Simulation summary

Compound  Space group  Case  Functional  Remark  Calculated VBM–CBM gap [eV]  lab value
InBiTa2O8  P-1, No. 2  -1.6% isotropic strain within the (001) plane  vdW-DF3-opt2  -  3.2  -
half-Heusler ZrRhBi  -  lattice parameters set to ZrRhSb values  PBEsol+DMFT  -  1.0  -
NbSi  Cmcm, No. 63  -  rSCAN  -  0.0  -
c-In2O3  -  (111) plane strained biaxially by +3%, remaining dimensions unchanged  DD-r2SCANH  -  3.0  In2O3 (Ia-3): optical gap = 3.75 eV (undoped)
MoB2  P63/mmc, No. 194  lattice parameters set to CrB2 values  HSE06  -  0.0  unstrained MoB2 (phase not stated): band gap = 0 eV (a metal, no gap)
Al6P3AsSb2  P3m1  +1% uniaxial strain along [0001]  HSE06  -  0.8  -
NaAg3ZrSe4  P-43m  -2% biaxial strain in the (111) plane  M08-HX  -  4.3  -
Zr8Co2NiPd  P422, No. 89  -  PBEsol  -  0.0  -
TaCu3Zn2  P4/mmm, No. 123  -  SCAN  -  0.0  -
VF5  P4/n, No. 85  at a pressure of 3 GPa  evGW@r2SCAN  -  9.2  -
Cs3KGaI5  P1  -  HSE06  -  4.0  -
Zn2SnO4  I-42d, No. 122  -  mBJ  -  2.8  -
CsBrF2  Pnnm, No. 58  (010) plane strained biaxially by +1.5%, remaining dimensions unchanged  r²SCAN  -  3.9  -
Pb6SiO8  F-43m, No. 216  lattice parameters set to Sn6SiO8 values  MS1  -  2.1  -
Co2HfSi2  I4/mmm, No. 139  -1% isotropic strain within the (110) plane  HSE06  -  0.0  -
MgCN2  P63/mmc, No. 194  -  LDA  -  3.4  -
BaInP  P3m1, No. 156  -  PBEsol+D3  doubtful: the k-points may have missed a band edge, or a crossing of bands  0.7  -
AgGaSe2  P-4m2  -  PBEsol+D3(BJ)  -  0.0  AgGaSe2 (chalcopyrite, I-42d): band gap = 1.8 eV (298 K, direct)
CaSn2Se3  Immm  +0.75% shear strain between [001] and [010]  DD-RSH-CAM  -  0.7  -
Nb3Sc2Zn  P4/mmm, No. 123  lattice parameters set to Zr3Sc2Zn values  r2SCAN+SOC  -  0.0  -
Cs3SbTe3  R3m, No. 160  -  PBEsol  -  1.1  -
Ca4Cd4SiGe3  I4mm, No. 107  -  LDA  -  0.0  -
In5NAs3Sb  R3m, No. 160  at a pressure of 2 GPa  BEEF-vdW  -  0.0  -
Zr2PtS6  P-3m1, No. 164  -  MN15  -  2.9  -
HfZrPtSe6  P3m1  +0.5% biaxial strain in the (0001) plane  rev-vdW-DF2  doubtful: the gap is so narrow that the bands may be crossed or inverted  0.0  -
ZrNbSn2Sb2  P4mm  -  HSE12  -  0.0  -
HfPSe  Immm  -  HSE06  -  0.0  -
LaTi2Al4  I4/mmm, No. 139  -  WC  -  0.0  -
Ba2ScTaO6  P4/mmm, No. 123  -  r2SCAN+D3(BJ)-ATM  -  3.4  Ba2ScTaO6 (Fm-3m): band gap = 4.66 eV (powder, diffuse reflectance)
Hf2GaBi3  P-4m2, No. 115  -1.5% isotropic strain within the (001) plane  HSE06  -  0.0  -
ordered MgSb0.5As1.5  C2, No. 5  -  HSE06  -  1.5  -
WZr3Si3Ge  Pm, No. 6  lattice parameters set to WTi3Si3Ge values  HSE06  -  0.0  -